Calculated properties

Task: estimate the PET-OMat-S (machine-learned potential) result for tetragonal TaSiC$_2$ [P$\bar{4}$m2].
Answer: incompressibility 189 GPa

Task: estimate the PET-MAD-S 1.6 (machine-learned potential) result for cubic InB$_3$N$_4$ [P$\bar{4}$3m].
Answer: incompressibility 288 GPa

Task: estimate the MACE-MPA-0 (machine-learned potential) result for Cu3Au-type Pt$_3$Cd.
Answer: incompressibility 171 GPa

Task: estimate the AM05 result for LiLaCdP2 [Pmmm].
Answer: incompressibility 70 GPa

Task: estimate the r²SCAN+SOC result for rock-salt ScN [Fm$\bar{3}$m].
Answer: incompressibility 215 GPa
Measurements on it find a bulk modulus of 221 GPa (powder, synchrotron XRD in a diamond anvil cell to 53.9 GPa).

Q: What does SevenNet-l3i5 (machine-learned potential) give for WV3O8 [Cmmm]?
A: The incompressibility is 207 GPa.

Task: estimate the MACE-MPA-0 (machine-learned potential) result for Cs2AgScF6 [Fm-3m].
Answer: incompressibility 31 GPa

Q: What does DFT (PBEsol) give for cubic Fe [Fm$\bar{3}$m] (remark: doubtful)?
A: The incompressibility is 320 GPa.
In experiments on Fe (Im-3m), the bulk modulus is 160 GPa (approximate value).

Task: estimate the SevenNet-l3i5 (machine-learned potential) result for trigonal Zr$_5$TiN$_6$ [P$\bar{3}$m1].
Answer: incompressibility 247 GPa

Task: estimate the MACE-MPA-0 (machine-learned potential) result for GeSi2C3 [P3m1].
Answer: incompressibility 194 GPa

Task: estimate the DFT (PBEsol) result for B1 HfC.
Answer: incompressibility 255 GPa
Experimentally, it has a bulk modulus of 241 GPa (298 K).

Q: What does MACE-MPA-0 (machine-learned potential) give for tetragonal ordered AlP$_{0.5}$As$_{0.5}$ [P$\bar{4}$m2] (keeping the Ga$_2$PAs lattice)?
A: The incompressibility is 88 GPa.

Task: estimate the DFT (PBE) result for Cs4TiGeCl12 [R-3m].
Answer: incompressibility 9 GPa

Task: estimate the DFT (PBEsol) result for rock-salt HfN.
Answer: incompressibility 294 GPa
In experiments on it, the bulk modulus is 260 GPa.

Q: What does PET-OMat-S (machine-learned potential) give for SnSiO4 [Cmmm] (on the lattice of SnGeO4)?
A: The incompressibility is 137 GPa.

Task: estimate the PET-MAD-S 1.6 (machine-learned potential) result for orthorhombic SnCdSeTe [Pmm2].
Answer: incompressibility 29 GPa

Task: estimate the MACE-MPA-0+D3(BJ) (machine-learned potential) result for orthorhombic AsCl$_3$ [P2$_1$2$_1$2$_1$].
Answer: incompressibility 6 GPa

Q: What does DFT (PBEsol) give for AlGa2P3 [I-4m2]?
A: The incompressibility is 86 GPa.

Q: What does DFT (PBE) give for tetragonal HfAlC$_2$ [P4/mmm]?
A: The incompressibility is 199 GPa.

Q: What does optB88-vdW give for tetragonal ordered MgS$_{0.4}$Se$_{0.4}$Te$_{0.2}$ [I$\bar{4}$m2]?
A: The incompressibility is 45 GPa.

Task: estimate the PET-OMat-S (machine-learned potential) result for rhombohedral ordered Ga$_{0.6}$Al$_{0.4}$As$_{0.8}$Sb$_{0.2}$ [R3m].
Answer: incompressibility 59 GPa

Q: What does PET-MAD-S 1.6 (machine-learned potential) give for Suzuki-type Li6MgCl8 [Fm-3m]?
A: The incompressibility is 31 GPa.

Task: estimate the PET-OMat-S (machine-learned potential) result for SbFeO3 [R3m].
Answer: incompressibility 76 GPa

Q: What does DFT (PBEsol) give for tetragonal MgAlSi [P4/nmm] (keeping the NaAlSi lattice)?
A: The incompressibility is 29 GPa.

Task: estimate the DFT-LDA result for cubic YP [Fm$\bar{3}$m].
Answer: incompressibility 100 GPa

Q: What does DFT-LDA give for Cr [Im-3m] (remark: doubtful)?
A: The incompressibility is 314 GPa.
Experimentally, Cr (Im-3m) has a bulk modulus of 160 GPa (bcc).

Task: estimate the r2SCAN meta-GGA result for TiZrGe [Cmcm].
Answer: incompressibility 129 GPa

Task: estimate the PET-OMat-S (machine-learned potential) result for Ti4AlCN4 [R3m].
Answer: incompressibility 256 GPa

Task: estimate the rigid-ion Morse (force field) result for Sc2MgO4 [R3m].
Answer: incompressibility 162 GPa

Q: What does PET-OMAD-S (machine-learned potential) give for SrMg4Si3 [P4/mmm]?
A: The incompressibility is 52 GPa.

Q: What does DFT (PBE) give for δ-WN?
A: The incompressibility is 379 GPa.
As measured, it has a bulk modulus of 342 GPa (powder, hydrostatic volume compression).

Task: estimate the PET-OMat-S (machine-learned potential) result for tetragonal ordered MnSe$_{0.5}$Te$_{0.5}$ [P$\bar{4}$m2] (remark: not the ground state).
Answer: incompressibility 33 GPa